| Compound | Space group | Case | Functional | Remark | Result | lab value |
|---|---|---|---|---|---|---|
| Ti2CoNiSi2 | Pmc2_1, orthorhombic | - | LDA | - | calculated VBM–CBM gap 0.00 eV | - |
| La2IrPd (1 1 0) | P4/mmm, tetragonal | 10.1 Å film | r²SCAN | - | surface energy per unit area 0.75 J/m2 | - |
| CrPd5P | P4/mmm, tetragonal | arsenic incorporated on the phosphorus sublattice, 1 in 4 | r²SCAN | - | mean density of states in a window of roughly ±0.4 eV centred on EF 0.634 states/eV per atom; spin polarization near EF 65.44 %; total spin moment ms of the cell 14.62 Bohr magnetons; maximum atom-resolved spin moment 3.625 Bohr magnetons | - |
| Sb2SSe2 | R3m, rhombohedral | - | PBEsol+D3 | - | calculated direct gap Eg,dir 0.444 eV | Sb2SSe2 (alloy, Pnma): band gap = 1.25 eV (nanostructure, optical absorption) |
| Sr3TiCr2O9 | P3m1 | neutral O vacancy (next to 2 Cr), 45-atom cell | r²SCAN | - | mean density of states in a window of roughly ±0.4 eV centred on EF 0.349 states/eV per atom; total spin moment ms of the cell 0.002 Bohr magnetons; maximum atom-resolved spin moment 2.242 Bohr magnetons | - |
| B4PAs2Sb | Cm | (010) surface, 5.1 Å film | r²SCAN | doubtful | electron work function 5.61 eV | - |
| Zr4ZnIn (1 1 0) | C2/m, monoclinic | 14.5 Å film | r²SCAN | - | surface energy per unit area 1.57 J/m2 | - |
| Ca4Au3Sb | I4/mmm | neutral Sb-on-Au antisite (8-fold site), 32-atom cell, from the pure elements | mBEEF | doubtful: it includes the strain energy of another functional's geometry | formation enthalpy -0.37 eV | - |
| Ti2MoGe6 (0 0 1) | C222, orthorhombic | 6.7 Å film | HSE06 | - | electron work function 4.12 eV | - |
| LaPdSb2 (1 0 0) | P4/nmm, tetragonal | 6.7 Å film | r²SCAN | - | calculated VBM–CBM gap 0.00 eV | - |
| ThAu2Si2 (1 0 0) | I4/mmm, tetragonal | 8.6 Å film | LDA | - | mean density of states in a window of roughly ±0.2 eV centred on EF 0.504 states/eV per atom | - |
| BaPdAs (11-20) | P-6m2, hexagonal | 10.8 Å film | HISS | - | electron work function 3.44 eV | - |
| Ni5O8 | R-3m | neutral O interstitial, 26-atom cell | PBEsol+DMFT | - | maximum PM-phase persistent d-shell moment 1.865 Bohr magnetons; max. instantaneous d moment 1.910 Bohr magnetons | - |
| Y4RuNi3 | P4/mmm | - | PBEsol | - | mean density of states in a window of roughly ±0.2 eV centred on EF 0.521 states/eV per atom; modulus of rigidity (Hill average) 43.03 GPa; Young's modulus E in the Hill approximation 112.9 GPa; C11 176.8 GPa; C12 59.14 GPa; C13 66.62 GPa | - |
| AgCuAl3 | I4mm, tetragonal | - | PET-OMat-S (machine-learned potential) | - | bulk modulus K 93 GPa | - |
| Mo3B2 | P4/mbm | As substituting for Mo (6-fold site), 1 in 18 | HSE06 | - | substitution energy E_sub 3.45 eV | - |
| Rb2CaCdF6 | Fm-3m | neutral He interstitial, 40-atom cell, from the pure elements | PBEsol | - | formation enthalpy 0.46 eV | - |
| ZrGa2Al3 | - | (001) surface slab, about 12 Å thick (on the ordered crystal's own axes), with In for the outermost Al | LDA | - | mean density of states in a window of roughly ±0.2 eV centred on EF 0.358 states/eV per atom | - |
| TaRhCu2Ni2 | Imm2, orthorhombic | - | HSE06 | - | V/N 12.3 Å³/atom | - |
| Ca2Cu4PtGe3 | C222, orthorhombic | - | r²SCAN | - | cell parameter a 5.763 angstrom; unit-cell parameter b 5.805 angstrom; length of lattice vector c 10.25 angstrom | - |
| HfRuPdGa (1 0 0) | I-4m2, tetragonal | 8.4 Å film | HSEsol | - | calculated VBM–CBM gap 0.00 eV | - |
| CaMgAuAl (1 1 0) | C2/m, monoclinic | 8.1 Å film | HSE12s | - | electron work function 3.92 eV | - |
| SrCuGa2Al | I-4m2, tetragonal | germanium incorporated on the gallium sublattice, 1 in 10 | r²SCAN | - | mean density of states in a window of roughly ±0.4 eV centred on EF 0.320 states/eV per atom | - |
| hexagonal nickel monotelluride | - | - | PBEsol | - | V/N 17.7 Å³/atom | volume = 18.15 Å³/atom (diffraction) |
| NbAu4 | I4/m, tetragonal | - | SevenNet-l3i5 (machine-learned potential) | - | V/N 17.9 Å³/atom | - |
| rhombohedral barium bismuth oxide | - | - | vdW-DF3-opt2 | - | calculated VBM–CBM gap 0.19 eV | - |
| BaCoTaO5 | C2/c, monoclinic | - | HSE06 | - | cell parameter a 6.957 angstrom; unit-cell parameter b 9.556 angstrom; length of lattice vector c 7.538 angstrom; mass density 6.573 g/cc; nearest-neighbor distance averaged over all atoms 1.984 angstrom; angle between the a and c axes of the conventional cell 112.8 degrees | - |
| LaTaN2O | Fmm2, orthorhombic | phosphorus incorporated on the nitrogen sublattice (6-fold site), 1 in 16 | PBEsol | - | substitution energy E_sub 2.92 eV | - |
| NdAlGe2 | P-3m1 | - | r²SCAN | - | net magnetization 0.84 μB per atom | - |
| Zr3RhN | Cmcm, orthorhombic | - | PBEsol | - | mean density of states in a window of roughly ±0.2 eV centred on EF 0.619 states/eV per atom; modulus of rigidity (Hill average) 77.11 GPa; Young's modulus E in the Hill approximation 201.9 GPa; νH 0.309; polycrystalline longitudinal elastic wave velocity vl 5.938 km s⁻¹; polycrystalline shear wave velocity 3.121 km s⁻¹ | - |
| niobium diarsenide (NbAs2) | C2/m, monoclinic | iron incorporated on the arsenic sublattice (8-fold site), 1 in 24 | PBEsol | - | substitution energy E_sub 2.82 eV | - |
| CaFeNiAs2 (1 0 0) | I-4m2, tetragonal | 4.0 Å film | r²SCAN | not the ground state | mean density of states in a window of roughly ±0.2 eV centred on EF 0.380 states/eV per atom; spin polarization near EF 3.67 %; maximum atom-resolved spin moment 2.700 Bohr magnetons | - |